Sc4Mn4PbSi3 (scandium manganese lead silicide) (I4mm), no spin
functional: hybrid DFT (HSE06)
atomic volume: 16 Å³/atom

V3Mn3Sb2 (vanadium manganese antimonide) (R32)
functional: DFT (r2SCAN)
remark: doubtful: a missing or small moment may come from starting with too little spin, or none
atomic volume: 14 Å³/atom

AlB2-type ZrB2, +2% uniaxial strain along [0001]
functional: DFT-LDA
atomic volume: 10 Å³/atom
expt.: unstrained ZrB2 (P6/mmm): volume = 10.18 Å³/atom (diffraction)

Sr4ZnCdSi4O2S12 (P-4), +3% uniaxial strain along [100]
functional: RS-DDH
theoretical VBM–CBM gap: 4.9 eV

intermetallic Ni2AuCuSn4 (P-3m1)
functional: hybrid DFT (HSE06)
lowest zone-center optical phonon frequency (negative if imaginary): 64.94 1/cm

Bi2STe2 (P2/m)
functional: DFT-LDA
theoretical direct band gap: 0.322 eV
expt.: Bi2STe2 (R-3m): band gap = 0.22 eV (polycrystal, from the Seebeck coefficient against temperature)

intermetallic NbNi (Pmma)
functional: DFT-LDA
remark: doubtful: it includes the strain energy of another functional's geometry
formation energy from the elements: -0.2 eV per atom
expt.: NbNi (phase not stated): formation enthalpy = -45.2 kJ/mol

L12 YPd3 (Pm-3m)
functional: DFT-LDA
near-Fermi-level density of states (DOS, window half-width ≈ 0.4 eV): 0.614 states/eV per atom